Calculated properties

When CsCuMgS₂ in I4̄m2, no. 119 (bands: r2scan, direction: fastest, kelvin: 300, field: 100, length: 50) is calculated with Monte Carlo on r²SCAN's valleys, the mean electron velocity over the first 50 nm of travel (E = 100 kV/cm) is 0.909 10⁷ cm/s and the electron drift mobility in the field direction from Monte Carlo simulation is 110 cm2/V·s. We ran r²SCAN+rVV10 on Ca₄Ge₄O₁₁ in P1, no. 1 and found that its theoretical density is 4.89 g/cm³, its formation energy with respect to competing phases is 139 meV atom⁻¹ and its atomisation energy per atom is 5.41 eV/atom. We ran Boltzmann equation in r²SCAN+rVV10 on chalcopyrite CdSnAs2 in I-42d and found that its off-diagonal share of the lattice thermal conductivity at 300 K from r2SCAN Boltzmann transport is 1.61 % and its mean ratio of phonon line width to phonon frequency at 300 K (DFT-BTE, r2SCAN) is 1.27 %. When chalcopyrite CuAlS2 in I-42d (temperature: 300) is calculated with Boltzmann equation in the hybrid HSE06, the orientationally averaged κ_ph at T = 300 K from the BTE with HSE06 force constants is 5.97 W/(m K), the HSE06-BTE phonon thermal conductivity at 300 K, minimised over all directions is 5.95 W/(m K), the lattice thermal conductivity anisotropy ratio κ_max/κ_min at 300 K (BTE, HSE06) is 1.01, the average phonon linewidth as a percentage of frequency at 300 K from a BTE calculation at the HSE06 level is 2.60 % and the fractional contribution of the wave-like channel to κ_ph at T = 300 K (BTE, HSE06 force constants) is 2.00 %. When Mg₂S₃Zn in Cc, no. 9 is calculated with DFT-r2SCAN, the atomic volume is 22 Å^3/atom. When Hf₃NPt in Cmcm, no. 63 is calculated with DFT-r2SCAN, the net spin moment is 0.0 Bohr magnetons per atom. We ran DFT-r2SCAN on Gd₃O₃Sb in C2/m, no. 12 and found that its formation energy from the elements is -3.0 eV/atom. We ran Boltzmann equation in r²SCAN on BaCa₂MgO₈Si₂ in P3̄, no. 147 and found that its off-diagonal share of the lattice thermal conductivity at 300 K from r2SCAN Boltzmann transport is 12.61 %, its lattice thermal conductivity anisotropy ratio κ_max/κ_min at 300 K (BTE, r2SCAN) is 1.20, its smallest eigenvalue of the κ_L tensor at 300 K (r2SCAN-BTE) is 3.19 W/(m K), its mean ratio of phonon line width to phonon frequency at 300 K (DFT-BTE, r2SCAN) is 2.18 % and its κ_l,avg at T = 300 K (r²SCAN) is 3.39 W/(m K). When BiP₅ in P2₁/m, no. 11 is calculated with DFT-r2SCAN, the theoretical density is 4.54 g/cm³, the atomisation energy per atom is 3.16 eV/atom and the DOS at the Fermi level is 0.03 per eV per atom. We ran DFT-r2SCAN on GeNiTm in Pnma, no. 62 and found that its resistivity ρ at 300 K is 34 μΩ cm. When Fe₆RhSi in P4/mmm, no. 123 is calculated with DFT-r2SCAN, the max. atomic moment is 2.81 μB, the magnetization is 2.05 T, the abs(P(E_F)) is 49 % and the ferromagnetic stabilization energy relative to the lowest competing magnetic order is 71 meV per magnetic atom. We ran strained cells' levels (r²SCAN, without spin-orbit coupling) on Ag₂GeMgTe₄ in I4̄2m, no. 121 and found that its CBM deformation potential E_def is 3.7 eV. When β-CdP2 in P43212 is calculated with r²SCAN, quasi-harmonic to first order, the α_V/3 at 300 K (r2SCAN) is 6.8 ppm/°C, the average linear thermal expansion coefficient from 300 to 1000 K calculated with r2SCAN is 7.6 ppm/°C, the thermodynamic Gruneisen parameter γ_th at T = 300 K from the r2SCAN meta-GGA is 0.80, the thermal pressure coefficient αK_T at 300 K calculated with r²SCAN is 1.23 MPa/K, the r2SCAN a-axis CTE at 300 K is 7.3 ppm/°C and the α_b (300 K, r2SCAN) is 7.3 ppm/°C. When Ga₂Se₂Te in I4₁md, no. 109 is calculated with r²SCANh, the calculated direct band gap is 2.76 eV, the calculated band gap including spin-orbit coupling is 2.51 eV, the theoretical density is 4.87 g/cm³ and the formation energy with respect to competing phases is -19 meV atom⁻¹. We ran r²SCAN+DMFT at 600 K with a fixed double counting on HfMn₃ in I4mm, no. 107 (double counting: fixed, bands: r2scan, kelvin: 600, wavelength: 5000) and found that its E_g from paramagnetic DMFT optics is 0.0 eV, its reflectivity at 5000 nm (DMFT) is 85 %, its optical absorption coefficient α at λ = 5000 nm (DMFT) is 30.6 per μm, its DMFT optical spectral weight below 0.5 eV relative to band theory is 111 %, its solar absorptance α_s of a planar surface (DMFT) is 36 % and its daylight transmittance of a 10 nm film of the metal from dynamical mean-field theory is 23 %. When Ni3AlO6 in R3 is calculated with DFT-r2SCAN, the atomic volume is 9 Å^3/atom. When Ag₂Al₂S₃Te in C2, no. 5 is calculated with G0W0 with spin-orbit coupling, the calculated bandgap is 2.9 eV. We ran r²SCAN+rVV10 on Ag2ReCl6 in R-3 and found that its atomic volume is 22 Å^3/atom. When it is measured, the volume is 23.19 Å³/atom (293 K, diffraction). When MgP2 in Pna21 is calculated with DFT-HSE06, the lattice thermal conductivity along the a axis at 300 K from the Boltzmann transport equation with HSE06 is 11.73 W/(m K), the κ_ph,b (300 K, HSE06 BTE) is 13.11 W/(m K), the lattice thermal conductivity along the c axis at 300 K (BTE, HSE06) is 16.14 W/(m K), the Λ at κ_cum/κ_L = 0.5 (HSE06 phonon BTE, 300 K) is 134.0 nm, the direction-averaged LTC in the isotopically pure limit at 300 K (phonon BTE at the HSE06 level) is 13.81 W/(m K) and the four-phonon scattering fraction for heat-carrying phonons at 300 K (BTE, HSE06) is 7.1 %. When P₂Se₃ in P2₁/c, no. 14 is calculated with r²SCAN+rVV10, the bulk modulus B is 19 GPa. We ran r²SCAN, of the electrons alone, at long wavelengths on Ca₂N₂Zn in I4/mmm, no. 139 and found that its birefringence δ is 0.401 and its real part of the refractive index is 2.395. We ran DFT-r2SCAN on CaF₅V in C2/c, no. 15 and found that its modulus of rigidity is 33.1 GPa and its Young's modulus is 87.4 GPa. When BaHfS3 in P63/mmc is calculated with r²SCAN+rVV10, the calculated direct band gap is 0.38 eV. When NiV2Te2O10 in P-1 is calculated with DFT-HSE06, the Λ at κ_cum/κ_L = 0.5 (HSE06 phonon BTE, 300 K) is 9.6 nm and the four-phonon scattering fraction for heat-carrying phonons at 300 K (BTE, HSE06) is 14.9 %.